{"compound": "orthorhombic iron oxyfluoride", "space_group": "Pnma", "method": "r²SCAN+U", "modulus of elasticity in shear [GPa]": 46, "E [GPa]": 122}
{"compound": "tetragonal CsPd6Te2", "space_group": "P4/mmm", "method": "r²SCAN", "modulus of elasticity in shear [GPa]": 19, "E [GPa]": 50}
{"compound": "rhombohedral Co2Ga2GeSb", "space_group": "R3m", "method": "r²SCAN", "modulus of elasticity in shear [GPa]": 35, "E [GPa]": 95}
{"compound": "Gd2FeN3", "space_group": "Immm", "method": "r²SCAN", "modulus of elasticity in shear [GPa]": 114, "E [GPa]": 281}
{"compound": "B6O", "space_group": "R-3m", "method": "r²SCAN", "modulus of elasticity in shear [GPa]": 220, "E [GPa]": 504, "lab value": "shear modulus 207 GPa (polycrystal, 99% dense, pulse-echo ultrasound), Young's modulus 459 GPa (ceramic, 298 K, with <1% B2O3, extrapolated to zero porosity)"}
{"compound": "monoclinic Y5AlSi6O21", "space_group": "C2", "method": "GGA-PBEsol", "modulus of elasticity in shear [GPa]": 59, "E [GPa]": 156}
{"compound": "monoclinic CaBe8N6", "space_group": "C2/m", "method": "r²SCAN", "modulus of elasticity in shear [GPa]": 146, "E [GPa]": 350}
{"compound": "trigonal SrPbCdF6", "space_group": "P-3m1", "method": "r²SCAN+rVV10", "modulus of elasticity in shear [GPa]": 28, "E [GPa]": 77}
{"compound": "triclinic Mg5Zn3WSi3O17", "space_group": "P1", "method": "r²SCAN", "modulus of elasticity in shear [GPa]": 54, "E [GPa]": 134}
{"compound": "triclinic LaBN2", "space_group": "P-1", "method": "r²SCAN", "modulus of elasticity in shear [GPa]": 60, "E [GPa]": 156}
{"compound": "GeO2", "space_group": "I4/m", "method": "r²SCAN", "modulus of elasticity in shear [GPa]": 62, "E [GPa]": 162, "lab value": "GeO2 (amorphous, vitreous): Young's modulus 43.3 GPa (298 K); GeO2 (rutile structure, P42/mnm): shear modulus 150.8 GPa (298 K, isotropic average)"}
{"compound": "rhombohedral KNi2TiO3(AsO4)", "space_group": "R-3", "method": "r²SCAN+U+rVV10", "modulus of elasticity in shear [GPa]": 41, "E [GPa]": 109}
{"compound": "orthorhombic Ta3C2N", "space_group": "Immm", "method": "r²SCAN", "modulus of elasticity in shear [GPa]": 200, "E [GPa]": 501}
{"compound": "wurtzite cadmium selenide", "method": "r²SCAN+rVV10", "modulus of elasticity in shear [GPa]": 14, "E [GPa]": 39, "lab value": "shear modulus 15.3 GPa, Young's modulus 42 GPa"}
{"compound": "trigonal elemental silver", "space_group": "P-3m1", "method": "r²SCAN+rVV10", "modulus of elasticity in shear [GPa]": 27, "E [GPa]": 74, "lab value": "Ag (Fm-3m): Young's modulus 80 GPa (bulk); Ag (fcc, Fm-3m): shear modulus 30 GPa"}
{"compound": "tetragonal Ba4Ti2O7(O2)", "space_group": "P4/mmm", "method": "r²SCAN+U+rVV10", "modulus of elasticity in shear [GPa]": 59, "E [GPa]": 150}
{"compound": "orthorhombic silver metagermanate", "space_group": "P2_12_12_1", "method": "r²SCAN", "modulus of elasticity in shear [GPa]": 17, "E [GPa]": 49}
{"compound": "Ti2Os3As", "space_group": "P-3m1", "method": "r²SCAN", "modulus of elasticity in shear [GPa]": 122, "E [GPa]": 314}
{"compound": "triclinic CuV2O5", "space_group": "P1", "method": "r²SCAN", "modulus of elasticity in shear [GPa]": 49, "E [GPa]": 131}
{"compound": "trigonal LiGe10MoTe8Se4", "space_group": "P3m1", "method": "r²SCAN+rVV10", "modulus of elasticity in shear [GPa]": 26, "E [GPa]": 62}
{"compound": "PtAg2", "space_group": "P63/mmc", "method": "r²SCAN", "modulus of elasticity in shear [GPa]": 48, "E [GPa]": 130}
{"compound": "orthorhombic Ac4GaN5", "space_group": "Cmc2_1", "method": "r²SCAN+rVV10", "modulus of elasticity in shear [GPa]": 44, "E [GPa]": 114}
{"compound": "tetragonal Mn4NiSb2", "space_group": "I4/mcm", "method": "r²SCAN", "modulus of elasticity in shear [GPa]": 36, "E [GPa]": 93}
{"compound": "cubic ScHf3C3N", "space_group": "Pm-3m", "method": "r²SCAN", "modulus of elasticity in shear [GPa]": 185, "E [GPa]": 439}